Simulation summary

PBEsol run on LiPd2Tl [I4/mmm, No. 139] finished: lattice parameter a = 4.109 Å, cell length c = 7.462 Å [experiment: a = 4.137, c = 7.318 Å (ternary variant of Al3Ti type)]
r²SCAN run on LaTiGe3 [P63/mmc] finished: lattice parameter a = 6.298 Å, cell length c = 5.948 Å [experiment: a = 6.3, c = 5.915 Å (powder X-ray diffraction)]
LDA run on wurtzite-type AlN with calcium substituted on 16.7% and silicon on 16.7% of the cation sites, (0001) thin film under +2% biaxial strain, one quasirandom Al32Ca8Si8N48 supercell (remark: not checked against measurements) finished: lattice parameter a = 3.225 Å, cell length c = 4.958 Å
r²SCAN run on Zn-Zr codoped zincblende AlN with 8.33% and 8.33% of the cations replaced, respectively, zero external stress, random alloy modelled by one Al40Zn4Zr4N48 SQS (remark: not checked against measurements) finished: lattice parameter a = 4.440 Å
LDA run on TiO2 (anatase, 8 f.u.) with Ti partially replaced by 1 B and 1 Ta, lowest in energy of the arrangements tried, cell shape and volume relaxed, space group P1, parent anatase cell axes with a ≤ b (remark: not checked against measurements) finished: lattice parameter a = 3.754 Å, lattice parameter b = 3.765 Å, unit-cell dimension c = 9.438 Å, V per formula unit = 33.34 Å³, maximum lattice angle deviation from 90° = 1.5 deg
PBEsol run on rock salt GaN with Ge on 6.25% of the cation sites and compensating vacancies on 2.08% of the cation sites, stress-free, one quasi-random Ga44Ge3N48 cell (remark: not checked against measurements) finished: lattice parameter a = 4.218 Å
r²SCAN run on MnP-type PdSi [Pnma, No. 62], c > a > b finished: lattice parameter a = 5.584 Å, lattice parameter b = 3.447 Å, cell length c = 6.134 Å [experiment: a = 5.617, b = 3.391, c = 6.153 Å (diffraction, on the paper's own axes)]
r²SCAN run on mitrofanovite Pt3Te4 [R-3m, No. 166] (remark: without dispersion, so weakly bound layers or chains may lie too far apart) finished: lattice parameter a (hexagonal setting) = 4.007 Å, hexagonal lattice constant c = 37.001 Å
PBEsol run on wurtzite GaN with Sr on 8.33% of the cation sites and Ti on 8.33% of the cation sites, stress-free, one quasi-random Ga40Sr4Ti4N48 cell (remark: not checked against measurements) finished: lattice parameter a = 3.256 Å, cell length c = 5.241 Å
LDA run on TiO2/SnO2 superlattice (rutile phase, (100) stacking), (m, n) = (1, 3) cation planes, stress σ = 0, SG P2, ideal rutile basis (remark: not checked against measurements) finished: lattice parameter a = 4.689 Å, lattice parameter b = 4.689 Å, unit-cell dimension c = 3.129 Å, V per formula unit = 34.40 Å³, maximum lattice angle deviation from 90° = 0.3 deg
r2SCAN+rVV10 run on wurtzite GaN with 16.7% Sc on the cation sublattice, (0001) thin film under +3% biaxial strain, one quasirandom Ga40Sc8N48 supercell (remark: not checked against measurements) finished: lattice parameter a = 3.332 Å, cell length c = 5.077 Å
r²SCAN run on wurtzite-type AlN with lithium substituted on 4.17% and tantalum on 4.17% of the cation sites, zero external stress, random alloy modelled by one Al44Li2Ta2N48 SQS (remark: not checked against measurements) finished: lattice parameter a = 3.132 Å, cell length c = 4.983 Å